{"formula": "YAl3C3", "sg": "P63/mmc", "xc": "r2SCAN0", "calculated smallest direct gap [eV]": 2.609}
{"formula": "SrSnF6", "sg": "R-3m", "xc": "RS-DDH", "calculated smallest direct gap [eV]": 10.08}
{"formula": "Al₃As₂Sb", "sg": "P31m, trigonal", "case": "lattice fixed to that of Ga₃As₂Sb", "xc": "r2SCAN0", "calculated smallest direct gap [eV]": 2.573}
{"formula": "Cs₂TiBr₅I", "sg": "I4mm, tetragonal", "case": "under biaxial strain of +1% in the (110) plane", "xc": "hybrid DFT (HSE06)", "calculated smallest direct gap [eV]": 2.395}
{"formula": "Li₃VO₄", "sg": "C2/m, monoclinic", "case": "lattice fixed to that of Li₃TaO₄", "xc": "hybrid DFT (HSE06)", "calculated smallest direct gap [eV]": 2.804, "measured": "unstrained Li3VO4 (Pmn21): optical gap 3.87 eV (single crystal, UV-visible transmission edge)"}
{"formula": "PbTi2O5", "sg": "Pmmn", "case": "at 6 GPa", "xc": "GFN1-xTB (tight binding)", "calculated smallest direct gap [eV]": 1.491}
{"formula": "KCuTe", "sg": "P6̄m2, hexagonal", "xc": "SCAN", "calculated smallest direct gap [eV]": 0.870}
{"formula": "InGa₃P₃Sb", "sg": "R3m, rhombohedral", "case": "under biaxial strain of +1% in the (0001) plane", "xc": "r2SCANh", "calculated smallest direct gap [eV]": 0.445}
{"formula": "HfZrO₄", "sg": "C2/m, monoclinic", "case": "lattice fixed to that of HfTiO₄", "xc": "hybrid DFT (HSE06)", "calculated smallest direct gap [eV]": 6.180}
{"formula": "InGa₂N₃", "sg": "P3m1, trigonal", "xc": "PBEsol+D3(BJ)+SOC", "calculated smallest direct gap [eV]": 0.481}
{"formula": "MgZnO2", "sg": "P3m1", "case": "+1% biaxial strain in the (0001) plane", "xc": "r2SCAN0", "calculated smallest direct gap [eV]": 4.354, "measured": "MgZnO2 (alloy, P63mc): band gap 4.5 eV (film)"}
{"formula": "GaAl₄P₅", "sg": "I4̄, tetragonal", "case": "lattice fixed to that of GaAl₄As₅", "xc": "DD-PBE0", "calculated smallest direct gap [eV]": 2.750}
{"formula": "CdPb₂HgS₃Se", "sg": "Pm, monoclinic", "xc": "SCAN0", "calculated smallest direct gap [eV]": 2.971}
{"formula": "CaInO₂Cl", "sg": "C2/m, monoclinic", "xc": "hybrid DFT (HSE06)", "calculated smallest direct gap [eV]": 4.599}
{"formula": "BiAsSe₃", "sg": "R3m, rhombohedral", "case": "at 3 GPa", "xc": "HSE06+D3(BJ)", "calculated smallest direct gap [eV]": 0.387}
{"formula": "ScInN2", "sg": "P3m1", "case": "-1.5% uniaxial strain along [1-100]", "xc": "DFT (LDA)", "calculated smallest direct gap [eV]": 1.604}